r²SCAN+U run on NiTa2O6 (Pbcn) finished: average volume per atom = 11.2 Å3/atom; vs measured: NiTa2O6 (P42/mnm): volume 11.33 Å³/atom (diffraction)
r2SCAN meta-GGA run on chalcopyrite MgSiAs2 (I-42d) finished: average volume per atom = 23.4 Å3/atom
r2SCAN meta-GGA run on AsIrLi₂ (F4̄3m) finished: average volume per atom = 13.0 Å3/atom
HSE06+D3 run on BaBiO2I (Pnma) finished: average volume per atom = 23.6 Å3/atom; vs measured: BaBiO2I (Cmcm): volume 24.69 Å³/atom (diffraction)